First-principles data

## tetragonal PdAgSn4 [P4/mmm, tetragonal]
HSE06 results
bulk modulus B0: 71 GPa

## hexagonal niobium monosulfide [P-6m2, hexagonal], -0.75% uniaxial strain along [1-100]
r²SCAN+D3(BJ) results
DOS near EF (about ±0.2 eV): 0.582 states/eV per atom
Fermi velocity averaged over the Fermi surface: 5.935 10⁵ m/s
strain energy Es: 0.644 meV/atom
tension-positive uniaxial stress: -1.890 GPa

## orthorhombic AgTeS2 [Pmn21, orthorhombic], +2% biaxial strain in the (010) plane, other dimensions held
LDA results
remark: doubtful: the average over energy may be far from the value at the Fermi level itself, and can even change the other way
DOS near EF (about ±0.2 eV): 0.210 states/eV per atom

## monoclinic CsIBr6 [C2/m, monoclinic]
WC results
enthalpy of formation: -0.76 eV atom⁻¹

## tetragonal Ag2AlGaSe4 [I-4, tetragonal]
PBEsol results
electron effective mass: 0.08 m_e

## orthorhombic C6H2Br2N2O [P212121, orthorhombic], at 4 GPa
HSE06+D3 results
cell length a: 3.744 Å
b: 6.311 Å
unit-cell edge length c: 26.29 Å
ρ: 2.972 g/cm³
average nearest-neighbour interatomic distance: 1.332 Å
minimum distance from C to its nearest neighbors: 1.077 Å
experimental value: C6H2Br2N2O (P212121): a = 4.098, b = 6.553, c = 26.857 Å (200 K, diffraction, on the paper's own axes)

## orthorhombic SrYMg4Co2 [Amm2, orthorhombic], on the lattice of SrYMg4Pt2
mBEEF results
net magnetization: 0.37 μB/atom

## trigonal KNiRhCl6 [P-31m, trigonal]
r²SCAN+rVV10 results
mean atomic volume: 24.6 Å3/atom

## hexagonal Hf5BSn3 [P63/mcm, hexagonal]
SevenNet-0 (machine-learned potential) results
remark: without LO-TO splitting
highest optical phonon frequency at Γ: 415 cm^-1

## orthorhombic CdHgSSe [Ima2, orthorhombic]
PBEsol+D3 results
remark: doubtful: it includes the strain energy of another functional's geometry
enthalpy of formation: -0.39 eV atom⁻¹

## monoclinic C2H4N2S2 [P21/c, monoclinic]
r²SCAN+D3(BJ) results
electron effective mass: 1.19 m_e

## trigonal In6P3BiSb2 [P3m1, trigonal]
HSE06 results
remark: doubtful: it includes the strain energy of another functional's geometry
enthalpy of formation: -0.17 eV atom⁻¹

## rhombohedral Sn3Pb6Si5 [R3m, rhombohedral]
HSE06 results
theoretical energy gap: 0.00 eV

## orthorhombic Nb5Ir7 [Pmm2, orthorhombic], +3.6% biaxial strain in the (001) plane
PBEsol results
mean atomic volume: 16.0 Å3/atom

## CuCrTe2 [R-3m], at 8 GPa
WC results
DOS near EF (about ±0.2 eV): 0.424 states/eV per atom
Fermi velocity averaged over the Fermi surface: 4.698 10⁵ m/s
spin polarization near EF: -16.39 %
maximum site-projected spin moment: 2.135 μB

## SnSiN2 [Ima2], at 10 GPa
r2SCAN results
cell length a: 5.381 Å
b: 7.329 Å
unit-cell edge length c: 4.815 Å
ρ: 6.114 g/cm³
average nearest-neighbour interatomic distance: 1.854 Å
minimum distance from N to its nearest neighbors: 1.704 Å

## monoclinic Mg3Y4Co2 [P2/m, monoclinic]
LDA results
theoretical energy gap: 0.00 eV

## Sc5In4Ga [P4/mmm]
PET-OMAD-S (machine-learned potential) results
frequency of the lowest Γ-point optical mode (negative values denote imaginary frequencies): 47.35 cm^-1

## tetragonal Ti3Mo5 [P4/mmm, tetragonal], -1.2% biaxial strain in the (110) plane
r²SCAN+SOC results
DOS near EF (about ±0.2 eV): 1.037 states/eV per atom
strain energy Es: 3.279 meV/atom
half-trace of the in-plane stress tensor (compression negative): -2.840 GPa

## Ge4SSe3 [Pm], -2% uniaxial strain along [010]
mBJ results
directionally averaged hole effective mass (harmonic mean): 0.991 m_e

## ScVO3 [Pnma]
HSE06 results
cell length a: 5.431 Å
b: 7.443 Å
unit-cell edge length c: 5.048 Å
ρ: 4.683 g/cm³
average nearest-neighbour interatomic distance: 1.982 Å
minimum distance from O to its nearest neighbors: 1.942 Å
experimental value: a = 5.401, b = 7.501, c = 5.071 Å (295 K, on the paper's own axes)

## orthorhombic Be8HfTi3 [Fmmm, orthorhombic], on the lattice of Be8HfZr3
HSE06 results
theoretical energy gap: 0.00 eV

## InGa3Al2N6 [R3], -2% biaxial strain in the (11-20) plane
r2SCAN results
electron effective mass: 0.22 m_e

## tetragonal Sc2PdGa2 [P4/mbm, tetragonal]
r2SCAN results
mean atomic volume: 18.0 Å3/atom

## tetragonal YAg2Al2 [I4/mmm, tetragonal]
r2SCAN results
enthalpy of formation: -0.32 eV atom⁻¹

## orthorhombic Ni2Ag2Sn3 [Amm2, orthorhombic]
PET-OMat-S (machine-learned potential) results
bulk modulus B0: 75 GPa

## trigonal LaSnSbO6 [P312, trigonal]
PBEsol results
mean atomic volume: 14.2 Å3/atom

## rhombohedral CrV2MoO6 [R3, rhombohedral], -0.8% biaxial strain in the (0001) plane
PBEsol results
strain along the (0001) plane normal: 0.756 %

## tetragonal Y5NiTe4 [I4/m, tetragonal], on the lattice of Y5NiSe4
PBEsol results
average nearest-neighbour interatomic distance: 2.710 Å
average distance from the Te site to its 6 nearest neighbors: 2.905 Å

## Pb2AlTaO6 [P4/mmm]
r2SCAN results
directionally averaged hole effective mass (harmonic mean): 0.507 m_e
median energy of optical transitions: 6.618 eV

## orthorhombic MnFeGe [Pmmn, orthorhombic], at 8 GPa
PBEsol results
net magnetization: 1.53 μB/atom

## tetragonal CaAg6Ge2 [P4/mmm, tetragonal]
MACE-MPA-0 (machine-learned potential) results
elastic stiffness c44: 27.55 GPa
Poisson's ratio (Hill): 0.362
longitudinal wave velocity of the polycrystalline aggregate: 3.496 km s⁻¹
transverse elastic wave velocity in the polycrystal: 1.627 km s⁻¹
θD^el: 202.0 K